Crystal; Space group; experiment; Method; Result
NaAgZnF4; Imma; -; r²SCAN; calculated least direct gap 2.32 eV
MnInSn2S5; P2_1; -; HSE06; "calculated least direct gap 0.66 eV; calculated band gap with spin-orbit coupling 0.58 eV"
C10H7Br5O2; Cc; -; HSE06; "calculated least direct gap 4.30 eV; calculated band gap with spin-orbit coupling 4.17 eV"
KNaCeF6; P-3; -; HSE06; "calculated least direct gap 4.61 eV; calculated band gap with spin-orbit coupling 4.46 eV; calculated least direct gap with spin-orbit coupling 4.46 eV"
Cu2ZnSnSeS3; P1; -; HSE06; "calculated least direct gap 1.16 eV; calculated band gap with spin-orbit coupling 1.15 eV; calculated least direct gap with spin-orbit coupling 1.15 eV"
TlAg2ReBr8; P2/m; -; HSE06; calculated least direct gap 0.60 eV
Ba2FeReO6; I4/mmm; -; HSE06; calculated least direct gap 1.13 eV
Fr2LiGa3F12; R-3m; -; HSE06; "calculated least direct gap 8.00 eV; calculated band gap with spin-orbit coupling 7.72 eV; calculated least direct gap with spin-orbit coupling 7.72 eV"
Nb3OBr7; P3m1; -; HSE06; "calculated least direct gap 1.55 eV; calculated band gap with spin-orbit coupling 1.53 eV"
RaZrV2O8; P-3m1; -; r²SCAN; "calculated least direct gap 3.44 eV; calculated band gap with spin-orbit coupling 3.43 eV"
ordered CuIn0.5Ga0.5Te2; I-4; CuIn0.5Ga0.5Te2 (alloy, I-42d): band gap 1.27 eV (film, optical absorption); HSE06; "calculated least direct gap 1.22 eV; calculated band gap with spin-orbit coupling 0.96 eV; calculated least direct gap with spin-orbit coupling 0.96 eV"
C16H12N2S3; P-1; -; r2SCAN+rVV10; calculated least direct gap 3.39 eV
Hg2TcCl8; C2/m; -; HSE06; calculated least direct gap 2.63 eV
C24H10Cl4N2; C2/c; -; r2SCAN+rVV10; calculated least direct gap 1.74 eV
PbBeGeO4; Cm; -; HSE06; "calculated least direct gap 5.23 eV; calculated band gap with spin-orbit coupling 4.75 eV; calculated least direct gap with spin-orbit coupling 4.81 eV"
Rb2Cu2HfSe4; C2/m; -; HSE06; "calculated least direct gap 0.64 eV; calculated band gap with spin-orbit coupling 0.63 eV; calculated least direct gap with spin-orbit coupling 0.63 eV"